r2SCAN+rVV10 predicts that GeAsSe (P-3m1, no. 164) has a V/N of 23 A^3/atom. When GeAsSe (Pnna) is measured, the volume is 24.94 Å³/atom (diffraction).

DFT (r2SCAN) predicts that ZrHf2ScC4 (R-3m, no. 166) has a V/N of 13 A^3/atom.

r2SCANh predicts that Ti2HgO5 (P-1, no. 2) has a calculated band gap of 3.9 eV.

DFT (r2SCAN) gives AlB2-type HfB2 (P6/mmm) a magnetic moment per atom of 0.0 μB/atom.

r2SCAN+rVV10 predicts that the (0001) surface plane of NiSeS (P3m1, no. 156) (no spin) has a surface energy per unit area of 0.3 J/m².

hybrid DFT (HSE06) predicts that NbTiCdLiO6 (Pc, no. 7) has a calculated lowest direct bandgap of 4.37 eV, a calculated Eg (with SOC) of 4.36 eV, a ρ_calc of 5.36 g/cm^3 and a formation energy ΔEcp relative to the most competing phases of 49 meV per atom.

strained cells' stresses (r2SCAN) gives Zn2MgSb3 (P2_1/c, no. 14) (temperature: 600, bands: hse06, carriers: holes, doping: 19) an input longitudinal modulus for the AMSET calculation of 74 GPa.

hybrid DFT (HSE06) predicts that MoBO3 (C2/c, no. 15) has a formation energy from the elements of -2.1 eV per atom.